* ordered CdS0.5Se0.5 (P-4m2): PBE+rVV10L reciprocal of the direction-averaged inverse hole effective mass 0.194 m_0
* cubic PbVO3 (Pm-3m): PET-OMat-S (machine-learned potential) V/N 12.2 A^3/atom [observed: PbVO3 (P4mm): volume = 13.53 Å³/atom (300 K, diffraction)]
* Ge2HfSnO6 (P4/mmm): PBE (remark: doubtful) reciprocal of the direction-averaged inverse hole effective mass 1.618 m_0
* ordered MgSe0.4Te0.6 (R3m): PBE V/N 31.3 A^3/atom
* Ca2MgH4As2O10 (P-1): PBEsol reciprocal of the direction-averaged inverse hole effective mass 3.175 m_0
* hexagonal diamond elemental silicon, +2.4% uniaxial strain along [0001]: LDA (remark: without LO-TO splitting) top zone-centre optical mode 504 cm⁻¹ [observed: unstrained Si (4-layer polytype, P63/mmc): highest zone-centre phonon = 516 cm⁻¹ (powder, Raman at room temperature)]
* lithium hydride (LiH) (P63/mmc): PBEsol (remark: doubtful) V/N 9.1 A^3/atom [observed: LiH (Fm-3m): volume = 8.45 Å³/atom (diffraction)]
* Li2TaNbO6 (lithium tantalum niobium oxide) (R3), at 6 GPa: PBEsol volumetric change -4.307 %
* BiSi2NbO8 (I-4m2), +2.25% uniaxial strain along [001], other dimensions held: PBE theoretical band gap 1.01 eV
* Co3NiGeSi3 (Pm): PBEsol density of electronic states g(E) within roughly 0.2 eV on either side of the Fermi level 0.445 states/eV per atom
* YGaSc2In2N6 (C2), at 2 GPa: PBE theoretical band gap 1.68 eV
* intermetallic PdNiAuAg (Cm): LDA magnetization M 0.10 μB/atom
* PbTiCl3I3, sheet: PW91 theoretical band gap 1.30 eV
* Sc2Ti2O7 (scandium titanium oxide) (C2/m), +1.5% biaxial strain in the (010) plane: PBE0 theoretical minimum direct band gap 6.254 eV
* TaSi5C6 (Pm): PBE formation energy from the elements -0.07 eV/atom
* HfNb3O8 (Immm): PBE V/N 12.2 A^3/atom